tetragonal BiLaBa (#139), neutral La self-interstitial (Laᵢ), relative to the pure elements, supercell of 30 atoms; OFR2 (remark: doubtful: it includes the strain energy of another functional's geometry); formation energy 1.7 eV
rhombohedral ZrGe₂N₄ (#160); TPSS; computed widest gap near the Fermi level 0.968 eV; computed gap between filled and empty levels 0.968 eV
ZrPdSi (Pnma), neutral Si vacancy, 24-atom cell, from the pure elements; HSE (remark: doubtful: it includes the strain energy of another functional's geometry); formation energy 3.7 eV
IrSn (P-3m1), Ti substituting for Sn, 1 in 18; SOGGA; density of states within about 0.4 eV of the Fermi level 0.457 states/eV per atom
tetragonal Cu₄Pt₅W (110) surface (#123), 7.8 Å slab; BEEF-vdW (remark: doubtful: it includes the strain energy of another functional's geometry); surface energy 1.9 J/m2
ReMoTiS₆, isolated sheet; HSE; density of states within about 0.4 eV of the Fermi level 0.115 states/eV per atom
Ga₂HgSe₂, (010) surface slab, t_film ≈ 9 Å, surface ∥ parent {11-20}_hex; HSE; computed band gap 1.4 eV
cubic Co₇Ir (#225); r²SCAN; density of states within about 0.4 eV of the Fermi level 0.765 states/eV per atom; spin polarisation near the Fermi level -64.09 %; largest spin moment on one atom 1.969 μB
rhombohedral CrInO₂ (11-20) surface (#166), 7.5 Å slab; r²SCAN; net magnetic moment 0.7 μB/atom
SrSnO2 (Pmmn); MACE-MPA-0 (machine-learned potential); formation energy -2.1 eV/atom
NiGa5 (I4/mcm), Au substituting for Ni, 1 in 4; HSE (remark: doubtful); density of states within about 0.4 eV of the Fermi level 0.187 states/eV per atom
cesium sodium iron chloride double perovskite; r2SCAN+rVV10; net magnetic moment 0.5 μB/atom
CaY2SnN (P4/mmm), neutral N interstitial, 30-atom cell, from the pure elements; GGA-PBEsol; formation energy -1.5 eV
triclinic ordered Zr₀.₅Ti₀.₅TaSnTe₆ (#1); rVV10; volume 31 Å³/atom
trigonal Sn₂HfS₆ (#162); HISS; computed smallest direct gap 2.231 eV
trigonal mercuric bromide (#164); HSE06+D3; computed smallest direct gap 2.826 eV; vs experiment: HgBr2 (Cmc21): band gap 3.6 eV (diffuse reflectance)